According to r2SCAN+rVV10, Sn8Sb3 in R-3m has a DOS at EF with SOC of 0.48 per eV per atom.
According to r²SCAN, Mg2Cu2Zn in Immm has an atomic volume of 15.9 Å³ per atom.
At the r²SCAN level, La4AmN5 in I4 shows a size of the spin moment per americium atom with spin-orbit interaction included of 5.05 μ_B.
At the r2SCAN+rVV10 level, Rb2K2CdAs2 in R-3m shows an atomic volume of 40.0 Å³ per atom.
At the r²SCAN level, VMoFe2 in P4/mmm shows a volume-specific absorption cross-section σ_abs/V of a small sphere in H₂O (400–700 nm) of 11 μm²/μm³ and a volume-specific absorption cross-section σ_abs/V of a small sphere in H₂O (700–1350 nm) of 3.8 μm²/μm³.
At the r²SCAN level, 119Sn Mössbauer spectroscopy of RhPtSn in P6_3/mmc shows a Sn isomer shift relative to CaSnO3 or SnO2 of 1.40 mm/s, a quadrupole splitting (QS) at the Sn site of -1.06 mm/s, a Vzz at the Sn nucleus of 12.7 ×10²¹ V/m² and an EFG asymmetry parameter η at the Sn site of 0.00.
At the r2SCAN+U level, double perovskite Ca2CrSbO6 shows a valence-band hole effective mass at an angle of 5° to a of 2.5 m₀, a mh* along b of 2.5 m₀ and a hole effective mass mh* at 5° from the (001) normal of 2.9 m₀.
At the r2SCAN+rVV10 level, KGeICl2 in P2_1/m shows a ΔE_hull of 15 meV/atom, a cohesive energy per atom of 3.12 eV atom⁻¹, a ρ_calc of 3.30 g/cm3 and a ΔEf with SOC of -1.302 eV atom⁻¹.
According to r2SCAN+rVV10, AgSn2Sb2 in C2/m has a Sb 5s orbital occupancy per atom of 1.7, an occupied Sb 5s band center relative to the Fermi level of -9.20 eV, a Sb 5p orbital occupancy per atom of 3.5 and an occupied Sb 5p band center relative to the Fermi level of -2.84 eV.
According to r²SCAN, Eu2TeF2 in I4/mmm has a Vzz at the Eu nucleus of 5.00 ×10²¹ V/m², an EFG asymmetry parameter η at the Eu site of 0.00, an absolute value of the nuclear quadrupole coupling constant of europium of 109 MHz, a highest Eu NQR frequency of 32.7 MHz, a Vzz at the Te nucleus of 2.11 ×10²¹ V/m² and an EFG asymmetry parameter η at the Te site of 0.00.
According to r²SCAN, NbNiPt2 in Pmmn (remark: metallic, and in good metals electrons carry most of the heat) has an electronic thermal conductivity from the Wiedemann–Franz law at 300 K of 38 W m-1 K-1, a K/μ of 2.73, a longitudinal sound velocity of 4.99 km/s, a S-wave velocity VS of 2.48 km/s, an average sound velocity of 2.78 km/s, a θ_Debye of 339 K and a minimum lattice thermal conductivity of 0.93 W m-1 K-1.
According to r2SCAN+rVV10, Y2ScTe2 in P4/mbm has a Vzz at the Y nucleus of -3.95 ×10²¹ V/m², an EFG asymmetry parameter η at the Y site of 0.38, a Vzz at the Sc nucleus of -3.95 ×10²¹ V/m², an EFG asymmetry parameter η at the Sc site of 0.00, an absolute value of the nuclear quadrupole coupling constant of scandium of 21.0 MHz and a highest Sc NQR frequency of 4.50 MHz.
According to r2SCAN+rVV10, Sr3InO in C2/c has a hyperbolic bandwidth of 0.14 eV and a mean imaginary part of the interband dielectric function from 800 to 2500 nm of 20.
At the r²SCAN level, Mg2Co3Ga in P6_3/mmc shows a spontaneous magnetization of 0.59 T and a spin polarisation at the Fermi level of -16 %.
At the r²SCAN level, FeNi4Zn5 in P4/mmm shows a minimum nickel–zinc bond distance d_min of 2.48 Å and a minimum iron–zinc bond distance d_min of 2.62 Å.
According to r2SCAN+U, Li2CuNiF6 in P2_1/c has a minimum copper–fluorine bond distance d_min of 1.88 Å, a minimum lithium–fluorine bond distance d_min of 1.89 Å and a minimum nickel–fluorine bond distance d_min of 1.99 Å.
According to r²SCAN, BaCoIrGe2 in I-4m2 has a calculated E_gap with SO coupling of 0.00 eV.
Experimentally, KF (Fm-3m) has a band gap of 10.8 eV. According to r2SCAN + SOC, CsCl-type KF has a SOC-corrected r2SCAN band gap of 7.72 eV.
At the r2SCAN+rVV10 level, Ag6BiBr12 in R-3 shows an Ag 4d orbital occupancy per atom of 9.8, an occupied Ag 4d band center relative to the Fermi level of -3.03 eV, a Bi 6s orbital occupancy per atom of 2.0, an occupied Bi 6s band center relative to the Fermi level of -9.91 eV, a Bi 6p orbital occupancy per atom of 2.0 and a Br 4p orbital occupancy per atom of 5.4.
According to r²SCAN, BaLa3Ru in Pmmm has a lightness in the CIE L*a*b* color space of 77, an a* coordinate in CIELAB color space of 1, a color parameter b* of 1 and a chroma C* of 2.
At the r²SCAN level, RaAc2PtO5 in P4/mbm shows a calculated VBM–CBM gap of 2.77 eV.
According to r²SCAN, Ba3Pt8In in R3m has a ħω_p of 3.17 eV, a root-mean-square Fermi velocity of 5.26 ×10⁵ m/s, a resistivity–mean free path product (ρλ) of 27.3 ×10⁻¹⁶ Ω m², a lowest Drude plasma frequency of 3.14 eV, a maximum Drude plasma frequency of 3.19 eV and a figure of merit ρλ along the optimal transport axis of 26.4 ×10⁻¹⁶ Ω m².
According to r2SCAN+rVV10, α-Ti(HAsO4)2·H2O has an As 4p orbital occupancy per atom of 1.2, an occupied As 4p band center relative to the valence band maximum of -4.57 eV, an O 2p orbital occupancy per atom of 4.9 and an occupied O 2p band center relative to the valence band maximum of -2.34 eV.
At the r2SCAN+rVV10 level, K2HgAuCl6 in C2/m shows a me* along b of 2.2 m₀ and an electron mass parallel to the c-axis of 9.0 m₀.